First-principles data

BiTe [Fm-3m, #225] was studied in DFT-PBEsol, where its volume equals 32.5 A^3/atom. Experiment gives it a volume of 33.85 Å³/atom (diffraction).